{"formula": "strontium titanium lead oxide (Sr2TiPbO6)", "sg": "Amm2", "xc": "SevenNet-l3i5 (machine-learned potential)", "V/N [Å3/atom]": 14.4}
{"formula": "LaNbO4", "sg": "Cmmm", "expt.": "LaNbO4 (C2/c): volume = 13.85 Å³/atom (diffraction)", "xc": "SevenNet-0 (machine-learned potential)", "V/N [Å3/atom]": 15.3}
{"formula": "Ag3AsS3", "sg": "R3c", "case": "uniaxially strained by -3% along [0001]", "expt.": "unstrained Ag3AsS3 (R3c): volume = 20.85 Å³/atom (63 K, diffraction)", "xc": "SevenNet-l3i5 (machine-learned potential)", "remark": "doubtful: it relaxed to a cell whose proportions differ from the given one's by over 8%", "V/N [Å3/atom]": 22.9}
{"formula": "L12 Pt3Y", "expt.": "volume = 16.93 Å³/atom (diffraction)", "xc": "DFT-LDA", "V/N [Å3/atom]": 16.4}
{"formula": "platinum cobalt nickel silicide (PtCoNi2Si4)", "sg": "Pm", "case": "uniaxially strained by +1.6% along [010]", "xc": "GFN1-xTB (tight binding)", "remark": "doubtful: it relaxed to a cell whose proportions differ from the given one's by over 8%", "V/N [Å3/atom]": 14.0}
{"formula": "hexagonal CuSe", "expt.": "volume = 19.31 Å³/atom (diffraction)", "xc": "PET-MAD-S 1.6 (machine-learned potential)", "V/N [Å3/atom]": 19.9}
{"formula": "Zr2Ag intermetallic", "sg": "I4/mmm", "case": "uniaxially strained by +1% along [100]", "expt.": "unstrained Zr2Ag (I4/mmm): volume = 21.08 Å³/atom (diffraction)", "xc": "MACE-MPA-0 (machine-learned potential)", "V/N [Å3/atom]": 21.5}
{"formula": "zinc-blende ZnSe", "expt.": "volume = 22.55 Å³/atom (diffraction)", "xc": "PET-OMat-S (machine-learned potential)", "V/N [Å3/atom]": 23.6}
{"formula": "RbBiSe2", "sg": "R-3m", "xc": "MACE-MPA-0 (machine-learned potential)", "V/N [Å3/atom]": 33.1}
{"formula": "titanium vanadium tungsten nitride (TiVW2N2)", "sg": "C2221", "case": "-2% isotropic strain within the (001) plane", "xc": "PET-OMat-S (machine-learned potential)", "V/N [Å3/atom]": 11.6}
{"formula": "ordered Mg0.2Zn0.8O", "sg": "R3m", "case": "-1% isotropic strain within the (10-10) plane", "xc": "DFT (PBEsol)", "V/N [Å3/atom]": 11.7}
{"formula": "ordered Cd0.2Zn0.8Te", "sg": "I-4m2", "xc": "bond-order (force field)", "V/N [Å3/atom]": 28.6}
{"formula": "MnFeNi", "sg": "P3m1", "case": "-0.75% uniaxial strain along [0001]", "xc": "DFT (PBEsol)", "V/N [Å3/atom]": 10.1}
{"formula": "orthorhombic tridymite (SiO2)", "sg": "C2221", "case": "uniaxially strained by +1.5% along [010]", "expt.": "unstrained SiO2 (C2221): volume = 15.08 Å³/atom (diffraction)", "xc": "DFT (PBEsol)", "V/N [Å3/atom]": 15.5}
{"formula": "Pt3Hg intermetallic", "sg": "Pm-3m", "xc": "DFT-LDA", "V/N [Å3/atom]": 15.7}
{"formula": "scandium niobium oxide (ScNbO4)", "sg": "P-4m2", "case": "pressurized to 15 GPa", "xc": "SevenNet-0 (machine-learned potential)", "remark": "doubtful", "V/N [Å3/atom]": 9.8}